First-principles data

Calculations on the (110) surface of ZnCN2 (space group I-42d) (15.5 Å film) with hybrid DFT (HSE06) yield a calculated E_gap of 4.44 eV. When bulk ZnCN2 (I-42d) is measured, the band gap is 4.32 eV (indirect gap).
Calculations on BaSrCu2Ge6 (space group Amm2) with MACE-MPA-0 (machine-learned potential) yield an average volume per atom of 21.4 Å³/atom.
Calculations on the K2PtSb2(100) surface (space group Cmcm) (slab thickness = 6.9 Å) with DFT (PBEsol) (remark: doubtful: the cells may differ in a second way, such as a distortion that only some of them made, so their differences needn't come from the stated change) yield a calculated E_gap of 0.62 eV.
With r²SCAN+rVV10, we obtain for the BaCoSi(100) surface (space group P4/nmm) (slab thickness = 7.8 Å) an E_vac − EF of 2.83 eV.
Calculations on the ZrPS(100) surface (space group P4/nmm) (slab thickness = 7.1 Å) with r²SCAN+SOC yield an E_surf of 1.00 J/m².
With TM, we obtain for a neutral Ge vacancy in YSc2PtGa3Ge2 (space group Amm2) (36-atom cell) an electronic DOS in a window of about ±0.4 eV centered on the Fermi energy of 0.419 states/eV per atom.
With DFT (LDA), we obtain for the RbNa4I5(110) surface (space group C2/m) (slab thickness = 8.8 Å) an IP of 5.74 eV.
With DFT (r2SCAN), we obtain for the Ca2MgPAs(110) surface (space group Cmc21) (slab thickness = 12.2 Å) an electron affinity of 1.99 eV.
Calculations on a 2D sheet of diantimony trisulfide (Sb2S3) (space group P-1) (2L) with HSE06+D3 yield a calculated E_gap of 2.99 eV. Experimentally, bulk Sb2S3 (Pnma) has a band gap of 1.62 eV.
Calculations on CaCu3Si2Ge2O12 (space group C2/m) with hybrid DFT (HSE06) yield a calculated E_gap of 4.19 eV.
Calculations on Rh substituting for Ir in Rb3IrO4 (space group I4/mmm) (1 in 4) with DFT (r2SCAN) yield a total spin magnetic moment of the cell of 8 Bohr magnetons and a highest spin moment of any atom of 0.993 Bohr magnetons.
With DFT (PBEsol), we obtain for lithium at the silicon position (Li_Si) (9-fold site) in diplatinum silicide (Pt2Si) (space group P31m) (substituted fraction x = 1/9) a ΔE_sub of 1.31 eV.
With DFT (PBEsol), we obtain for the La2PtGa(100) surface (space group P21/m) (slab thickness = 5.7 Å) an E_vac − EF of 2.67 eV.
Calculations on vanadium at the titanium position in Zr2TiGeO8 (space group C222) (substituted fraction x = 1/4) with DFT (PBEsol) yield a total spin magnetic moment of the cell of 1 Bohr magnetons and a highest spin moment of any atom of 0.763 Bohr magnetons.
With HSE06+D3, we obtain for a sheet of Lu2CCl2 (space group R-3m) (1 layer) an IP of 6.21 eV.
With HSEsol, we obtain for YLuO3 (space group R3c) a me* of 0.43 m_0.
With rVV10, we obtain for Cu substituting for V in V2AlC MAX phase (space group P63/mmc) (1 in 16) (remark: doubtful: it includes the strain energy of another functional's geometry) a ΔE_sub of 2.50 eV.
Calculations on germanium at the gallium position (Ge_Ga) in silver gallium ditelluride (AgGaTe2) (space group I-42d) (substituted fraction x = 1/8) with r²SCAN+SOC (remark: doubtful: it includes the strain energy of another functional's geometry) yield a ΔE_sub of 1.52 eV.
Calculations on a 2D sheet of Nb3VTe8 with DFT (PBEsol) (remark: not the ground state) yield an electronic DOS in a window of about ±0.4 eV centered on the Fermi energy of 0.661 states/eV per atom, a spin polarization near the Fermi level of -2.17 % and a highest spin moment of any atom of 1.144 Bohr magnetons.
With DFT (r2SCAN), we obtain for chromium at the vanadium position (Cr_V) (site 2 of 3) in V5Mn6Ga (space group C2/m) (substituted fraction x = 1/10) (remark: doubtful) a lattice parameter a of 7.341 Å, a length of lattice vector b of 12.77 Å, a cell length c of 4.255 Å, a mean dopant–neighbour distance over the 14 closest atoms of 2.781 Å and a ΔV_atom/V_atom of 1.264 %.
With optB88-vdW, we obtain for Pt substituting for Pd (next to 2 Cu, 3 In and 7 Pd) in Pd4CuIn (space group C2/m) (1 in 24) an electronic DOS in a window of about ±0.4 eV centered on the Fermi energy of 0.530 states/eV per atom.
Calculations on the Mg2AuGaSe4(100) surface (space group I-42m) (slab thickness = 11.9 Å) with DFT (PBEsol) yield an IP of 6.03 eV.
Calculations on a neutral tellurium vacancy defect (Vac_Te) (site 4 of 4) in InSb4Te7 (space group P-3m1) (supercell of 36 atoms) with DFT (LDA) yield an electronic DOS in a window of about ±0.4 eV centered on the Fermi energy of 0.307 states/eV per atom.
Calculations on phosphorus at the selenium position (P_Se) in Sc4SeTe5 (space group C2/m) (substituted fraction x = 1/4) with DFT (PBEsol) (remark: doubtful: it relaxed to a cell whose proportions differ from the given one's by over 8%) yield an electronic DOS in a window of about ±0.4 eV centered on the Fermi energy of 0.297 states/eV per atom.
With DFT (r2SCAN), we obtain for MgZnC2N4 (space group P2/m) a me* of 0.59 m_0.
Calculations on a 2D sheet of palladium(II) selenite (PdSeO3) with AM05 yield an IP of 4.71 eV.
With DFT (r2SCAN), we obtain for arsenic at the phosphorus position (As_P) (site 4 of 4) in In2GaBP4 (space group Pm) (substituted fraction x = 1/16) a ΔE_sub of -0.23 eV.
Calculations on As substituting for Si (site 2 of 3) in Sr2Pd3ZnSi4 (space group P-4m2) (12.5% As) with DFT (PBEsol) yield an electronic DOS in a window of about ±0.4 eV centered on the Fermi energy of 0.428 states/eV per atom.
Calculations on the La3NiSn(10-10) surface (space group P63/mmc) (slab thickness = 6.4 Å) with DFT (r2SCAN) (remark: doubtful) yield an electronic DOS in a window of about ±0.2 eV centered on the Fermi energy of 1.044 states/eV per atom.
With TASK, we obtain for the (110) surface of K2LaO6At (space group Fm-3m) (9.2 Å film) an IP of 5.52 eV.
With DFT (r2SCAN), we obtain for the CoIn2(100) surface (space group Fddd) (slab thickness = 7.7 Å) (remark: doubtful) a spin polarization near the Fermi level of -3.47 %.
With hybrid DFT (HSE06), we obtain for aluminum at the tin position (Al_Sn) (next to 6 Nb and 6 Sn) in Nb3TiC2Sn2 (space group P3m1) (substituted fraction x = 1/8) an electronic DOS in a window of about ±0.4 eV centered on the Fermi energy of 0.407 states/eV per atom.